MgHf2C (R-3m) | GGA-PBEsol | electronic DOS in a window of about ±0.2 eV centered on the Fermi energy: 0.440 states/eV per atom | average Fermi velocity: 3.700 10⁵ m/s | isotropic shear modulus μ (Hill approximation): 41.79 GPa | Hill Young's modulus EH: 110.1 GPa | direction-averaged ωp: 3.424 eV | ωp (basal plane): 3.802 eV
mercury(II) sulfate (HgSO4) (Pmn2_1) | mBJ | calculated bandgap: 3.67 eV; vs observed: band gap = 4.13 eV (298 K, UV-Vis-NIR transmittance)
BaSr2W2O9 (R3m) | r2SCAN+D3(BJ) | conduction-band effective mass: 0.89 mₑ
NbCuAg (P63/mmc) | rVV10 | electronic DOS in a window of about ±0.2 eV centered on the Fermi energy: 0.367 states/eV per atom
Si2CGe (P3m1), +0.8% biaxial strain in the (0001) plane | vdW-DF3-opt1 | electronic DOS in a window of about ±0.2 eV centered on the Fermi energy: 0.209 states/eV per atom | average Fermi velocity: 4.611 10⁵ m/s | E_strained − E_unstrained: 1.221 meV/atom | mean in-plane stress σ∥ (positive = tensile): 1.736 GPa
AgTl4AlSe8 (P-42m) | optB88-vdW | calculated bandgap: 0.00 eV
Ga2Al2N3As (P3m1), pressure: 5 GPa | r²SCAN | volumetric strain: -3.417 %
AlPbP (R3m) | SevenNet-0 (machine-learned potential) | elastic tensor component C44: 8.29 GPa | polycrystalline Poisson's ratio ν (Hill average): 0.379 | polycrystalline longitudinal sound velocity: 3.551 km s⁻¹ | polycrystalline transverse sound velocity: 1.569 km s⁻¹ | θD from the mean sound velocity: 178.0 K
Nb3W4Mo (P4/mmm) | MGGAC | electronic DOS in a window of about ±0.2 eV centered on the Fermi energy: 0.477 states/eV per atom
In2AlAs2N (Imm2) | GGA-PBEsol (remark: without LO-TO splitting) | highest-frequency Γ mode without LO–TO splitting: 416 cm-1
ScNb2Pt6Ni3 (C2/m) | HSE06 | volume per atom: 14.5 Å³/atom
MgBi2O6 (P-31m) | MS-PBEl (remark: doubtful) | hole conductivity effective mass (directional harmonic mean): 4.494 mₑ
TePI (P3m1) | r2SCAN+D3(BJ) | volume per atom: 29.7 Å³/atom
L10 IrMn (P4/mmm), +0.75% uniaxial strain along [001] | SevenNet-l3i5 (machine-learned potential) | highest Γ-point phonon frequency of the simulation cell: 196.9 cm-1 | E_strained − E_unstrained: 0.507 meV/atom | σ_uniaxial (tensile > 0): 1.661 GPa
LiCdPTe4 (I-4), -1.6% [110] uniaxial strain | PET-OMat-S (machine-learned potential) (remark: without LO-TO splitting) | highest-frequency Γ mode without LO–TO splitting: 340 cm-1
Zr3PtSe8 (P-3m1), at 1.5 GPa | rVV10 | electronic DOS in a window of about ±0.4 eV centered on the Fermi energy: 0.203 states/eV per atom